With DFT (PBEsol), we obtain for AlPO4 [I-4] (remark: without LO-TO splitting) an ω_max(Γ) of 1093 cm-1.
With PET-OMAD-S (machine-learned potential), we obtain for TiWO5 [Pmc2_1] (remark: without LO-TO splitting) an ω_max(Γ) of 1034 cm-1.
Calculations on Nb3Fe3Ga2C2 [P-4m2] with MACE-MPA-0 (machine-learned potential) (remark: without LO-TO splitting) yield an ω_max(Γ) of 687 cm-1.
Calculations on a sheet of GaTe (-2.4% biaxial strain in its plane) with DFT-LDA (remark: without LO-TO splitting) yield an ω_max(Γ) of 303 cm-1.
With DFT (PBEsol), we obtain for CaCN2 [R-3m] (-0.5% biaxial strain in the (0001) plane) (remark: without LO-TO splitting) an ω_max(Γ) of 2077 cm-1. Experiment gives unstrained CaCN2 (R-3m) a highest zone-centre phonon of 2031 cm⁻¹ (powder, IR absorption).
Calculations on rock-salt NbC [Fm-3m] (-3% biaxial strain in the (111) plane) with MACE-MPA-0 (machine-learned potential) (remark: without LO-TO splitting) yield an ω_max(Γ) of 476 cm-1. As measured, unstrained NbC (Fm-3m) has a zone-centre TO phonon of 17 THz (zone-centre optical mode, TO and LO not distinguished).
Calculations on rhombohedral KNbO3 [R3m] (+1.6% (0001) biaxial strain, out-of-plane dimension fixed) with PET-OMAD-S (machine-learned potential) (remark: without LO-TO splitting) yield an ω_max(Γ) of 556 cm-1. When unstrained KNbO3 (R3m) is measured, the highest zone-centre phonon is 600 cm⁻¹ (A1(TO) frequency).
Calculations on InGaN2 [P-4m2] (under uniaxial strain of +4.5% in the [001] direction) with r2SCAN meta-GGA (remark: without LO-TO splitting) yield an ω_max(Γ) of 628 cm-1.
With DFT (PBE), we obtain for AgSn [Pm-3m] (remark: without LO-TO splitting) an ω_max(Γ) of 77 cm-1.
Calculations on beta-Si3N4 [P63/m] with DFT (PBEsol) (remark: without LO-TO splitting) yield an ω_max(Γ) of 1040 cm-1. When it is measured, the highest zone-centre phonon is 1045 cm⁻¹ (beta, ceramic, 300 K, micro-Raman).
With MACE-MPA-0 (machine-learned potential), we obtain for Ba2FeNbO6 [P4/mmm] (remark: without LO-TO splitting) an ω_max(Γ) of 637 cm-1.
With PET-OMat-S (machine-learned potential), we obtain for Sm2AuAgSb4 [P-4m2] (remark: not the ground state; without LO-TO splitting) an ω_max(Γ) of 146 cm-1.
Calculations on HfZr4O10 [I4/m] (ε_biax = +0.5% in the (100) plane) with SevenNet-l3i5 (machine-learned potential) (remark: without LO-TO splitting) yield an ω_max(Γ) of 619 cm-1.
Calculations on Nd2Ru3Fe3Si4 [P2/m] with PET-OMat-S (machine-learned potential) (remark: without LO-TO splitting) yield an ω_max(Γ) of 428 cm-1.
Calculations on L10 PtPd [P4/mmm] (ε_biax = -1% in the (001) plane) with DFT (PBEsol) (remark: without LO-TO splitting) yield an ω_max(Γ) of 215 cm-1.
With rev-vdW-DF2, we obtain for alpha-SnSe (ε_biax = -2.4% in the (100) plane) (remark: without LO-TO splitting) an ω_max(Γ) of 173 cm-1.
With MACE-MPA-0 (machine-learned potential), we obtain for RuCo2Si6 [P-3m1] (remark: without LO-TO splitting) an ω_max(Γ) of 355 cm-1.
Calculations on K2TaNbO6 [P4/mmm] (-2.4% uniaxial strain along [001]) with DFT (PBE) (remark: without LO-TO splitting) yield an ω_max(Γ) of 882 cm-1.
Calculations on ZrTi3Si4 [Pmmm] with PET-OMAD-S (machine-learned potential) (remark: without LO-TO splitting) yield an ω_max(Γ) of 374 cm-1.
With PET-MAD-S 1.6 (machine-learned potential), we obtain for TlGaAs2 [P4/mmm] (remark: without LO-TO splitting) an ω_max(Γ) of 271 cm-1.
Calculations on SnSi3C4 [P-43m] (under uniaxial strain of -0.8% in the [111] direction) with r2SCAN meta-GGA (remark: without LO-TO splitting) yield an ω_max(Γ) of 813 cm-1.
With MACE-MPA-0 (machine-learned potential), we obtain for CoNi2Cu [P2/m] (remark: without LO-TO splitting) an ω_max(Γ) of 278 cm-1.
Calculations on 4H-SiC [P6_3mc] (under uniaxial strain of +1% in the [11-20] direction) with Tersoff (force field) (remark: without LO-TO splitting) yield an ω_max(Γ) of 970 cm-1. In experiments on unstrained SiC (3-layer polytype, F-43m), the highest zone-centre phonon is 795 cm⁻¹ (Raman).
With MACE-MPA-0 (machine-learned potential), we obtain for HfMo2N3 [P-3m1] (remark: without LO-TO splitting) an ω_max(Γ) of 483 cm-1.
With PET-OMat-S (machine-learned potential), we obtain for Hf2W2CN3 [P-6m2] (remark: without LO-TO splitting) an ω_max(Γ) of 606 cm-1.
With DFT (PBEsol), we obtain for LaHg2 [P6/mmm] (remark: without LO-TO splitting) an ω_max(Γ) of 120 cm-1.
With PET-MAD-S 1.6 (machine-learned potential), we obtain for Pb2SnSe2Te [I4mm] (remark: without LO-TO splitting) an ω_max(Γ) of 132 cm-1.
With DFT (PBE), we obtain for δ-HfN (remark: without LO-TO splitting) an ω_max(Γ) of 480 cm-1.
With SevenNet-0 (machine-learned potential), we obtain for LaZrFe4Si4 [C2/m] (remark: without LO-TO splitting) an ω_max(Γ) of 425 cm-1.
Calculations on Fe3Ga [Pm-3m] (at the lattice parameters of Fe3Si) with DFT (PBEsol) (remark: without LO-TO splitting) yield an ω_max(Γ) of 341 cm-1.
With DFT (PBE), we obtain for CuLi2Sn [Fm-3m] (remark: without LO-TO splitting) an ω_max(Γ) of 366 cm-1.
With DFT-LDA, we obtain for RuNiSi2 [P2_1] (ε_biax = -0.8% in the (100) plane) (remark: without LO-TO splitting) an ω_max(Γ) of 450 cm-1.